First-principles data

When O8Sc2TaV (#82) ((001) in-plane biaxial strain of +3%, no out-of-plane cell relaxation) is calculated with r2SCAN (remark: doubtful), the hole effective mass mh* harmonically averaged over directions is 2.328 m₀ and the strain energy Es is 25.90 meV atom⁻¹. Experimentally, CsBr (Pm-3m) at ambient pressure has a band gap of 7.3 eV. When rock-salt CsBr (Fm-3m) (at 2 GPa) is calculated with PBEsol, the calculated band-gap energy is 4.59 eV. We ran PET-OMat-S (machine-learned potential) on NbO5Ta (#6) and found that its volume per atom is 14.3 Å³/atom. When Mg3O8Zn5 (#6) (+1.5% shear deformation between [001] and [010]) is calculated with PBE (remark: doubtful: the differences between the cells may be largely numerical noise or rounding), the hole effective mass mh* harmonically averaged over directions is 0.770 m₀. As measured, unstrained TeZn (F-43m) has a volume of 28.22 Å³/atom (diffraction). We ran PET-OMAD-S (machine-learned potential) on cubic TeZn ((001) in-plane biaxial strain of -0.8%) and found that its volume per atom is 27.8 Å³/atom. As measured, Fe3Sn (P63/mmc) has a volume of 13.98 Å³/atom (diffraction). We ran revTPSS on Fe3Sn (Pm-3m) and found that its volume per atom is 13.3 Å³/atom. When Se (#55) is calculated with LDA (remark: doubtful), the mean Fermi speed is 12.04 10⁵ m/s. As measured, unstrained MgO (Fm-3m) has a volume of 9.33 Å³/atom (diffraction). When rock-salt MgO ((111) in-plane biaxial strain of -1.6%) is calculated with rigid-ion Morse (force field), the volume per atom is 9.3 Å³/atom. When Cu2GaO4Sc (#164) is calculated with GW (G₀W₀@PBE), the calculated minimum vertical band gap is 2.535 eV. We ran PBEsol on In4O4TeSe (Cmmm) (on the lattice of Bi4O4TeSe) and found that its electronic density of states near the Fermi level (within about 0.2 eV) is 0.266 states/eV per atom. As measured, unstrained HfGeO4 (I41/a) has a volume of 10.34 Å³/atom (diffraction). When HfGeO4 (Cmmm) (-3% biaxial strain in the (001) plane) is calculated with PBE, the volume per atom is 11.0 Å³/atom. In the lab, O2Ti (tetragonal) shows a bulk modulus of 215 GPa (single crystal, adiabatic, ultrasonic). When O2Ti (#227) is calculated with PBEsol, the bulk modulus B is 96 GPa. We ran r2SCAN+D3(BJ) on CdO6Sn5 (#99) (in the unit cell of MgSn5O6) and found that its mean distance to the closest neighbouring atom is 2.203 angstrom and its average distance from the Cd site to its 4 nearest neighbors is 2.200 angstrom. When InFeO3 (R3c) (spins ferromagnetic) is calculated with PBE+U, the largest local spin magnetic moment μ_spin is 4.178 μB. We ran PBEsol on LaNaO6Zr2 (#123) and found that its volume per atom is 13.7 Å³/atom. When L12 Al3Sc is calculated with PBE (remark: without LO-TO splitting), the ω_max(Γ) is 329 1/cm.